TiNb2 (P63/mmc) by GGA-PBEsol → V/N 17.3 A^3/atom
Hg2AgAlS4 (I-42m) by r²SCAN → V/N 23.6 A^3/atom
Co3ScB (Pm-3m) by MACE-MPA-0 (machine-learned potential) → V/N 11.6 A^3/atom
monoclinic WO3 (P21/c), -1% [100] uniaxial strain by HSE → V/N 13.8 A^3/atom; vs observed: unstrained WO3 (P21/c): volume 13.22 Å³/atom (diffraction)
Ca2AgPt3 (R-3m) by HSE → V/N 19.4 A^3/atom
AlAsO4 (Cmmm) by SevenNet-0 (machine-learned potential) → V/N 9.3 A^3/atom; vs observed: AlAsO4 (P3121): volume 13.68 Å³/atom (diffraction)
CuAgTa2 (P4mm) by r²SCAN → V/N 16.4 A^3/atom
AlHfNb (Imma) by r²SCAN → V/N 18.9 A^3/atom
ordered Mg0.25Zn0.75O (P-4m2) by PET-OMAD-S (machine-learned potential) → V/N 11.8 A^3/atom
ordered LiIn0.5Al0.5Se0.5S1.5 (P1), +1.6% equibiaxial strain in (001) by GGA-PBEsol → V/N 22.0 A^3/atom
CdNi (Pnma) by SevenNet-0 (machine-learned potential) → V/N 15.3 A^3/atom; vs observed: CdNi (Fd-3m): volume 15.41 Å³/atom (293 K, diffraction)
ordered In0.4Ga0.6P0.6As0.4 (R3m) by r²SCAN → V/N 23.4 A^3/atom